Calculated properties

Ti2Ru (I4/mmm), Mo atom occupying a Ti lattice site, substitution level 1/18 by LDA -> density of states within about 0.4 eV of the Fermi level 0.889 states/eV per atom
Rh3Cu(11-20) slab (P-6m2), slab thickness = 6.7 Å by PET-MAD-S 1.6 (machine-learned potential) -> surface energy 2.39 J/m2
NaLiZnO2(100) slab (C2/m), slab thickness = 21.1 Å by HSE -> mean distance to the nearest neighbour 1.981 Å, distance between the film's outermost nuclei 19.61 Å, shortest distance between two atoms 1.895 Å
Cd3HgS3Se (Amm2), neutral Cd-on-Hg antisite, 32-atom cell by r²SCAN0 -> theoretical widest gap near the Fermi level 2.416 eV, theoretical gap between filled and empty levels 2.416 eV
AuPO4 (C2/c), Se atom occupying an O lattice site (site 2 of 2), with 6.25% selenium by DSH (remark: doubtful) -> theoretical widest gap near the Fermi level 3.380 eV
V15Rh (Pm-3m), neutral Rh-on-vanadium antisite defect (site 2 of 4), 32 atoms per supercell by GGA-PBEsol -> density of states within about 0.4 eV of the Fermi level 1.237 states/eV per atom
EuCuGa3 (I4mm), Pb substituting for Ga (5-fold site), 1 in 15 by GGA-PBEsol (remark: not the ground state) -> lattice constant a 4.228 Å, lattice constant c 10.50 Å, mean distance from the doped site to its 5 nearest neighbours 2.775 Å, change in volume per atom 3.141 %
Ca2ScAg3 (P4/mmm), In substituting for Ag (14-fold site), 1 in 12 by LDA (remark: doubtful: it includes the strain energy of another functional's geometry) -> substitution energy -0.29 eV
PtPdNi2 (Cm), neutral Pt vacancy, 36-atom cell by r²SCAN -> density of states within about 0.4 eV of the Fermi level 0.942 states/eV per atom, spin polarisation near the Fermi level -61.91 %, net spin moment of the cell 21.17 μB, largest spin moment on one atom 1.036 μB
Ni2AuInSb (P3m1), Bi substituting for Sb, 1 in 6 by BEEF-vdW -> density of states within about 0.4 eV of the Fermi level 0.480 states/eV per atom
WMo14Al (P4/mmm), neutral Mo vacancy (site 1 of 5), 32-atom simulation cell, with respect to the elemental phases by GGA-PBEsol -> formation energy 4.08 eV
wolframite NiWO4, Hf atom occupying a W lattice site, substitution level 1/4 by HSE (remark: not the ground state; doubtful: the cell isn't fully relaxed) -> theoretical widest gap near the Fermi level 1.377 eV, theoretical gap between filled and empty levels 0.000 eV, net spin moment of the cell 6 μB, largest spin moment on one atom 1.721 μB [experiment: NiWO4 (P2/c): optical gap = 3.0 eV (from a Tauc plot that assumes an indirect gap, at room temperature, by optical absorption, on a platelet of compacted powder)]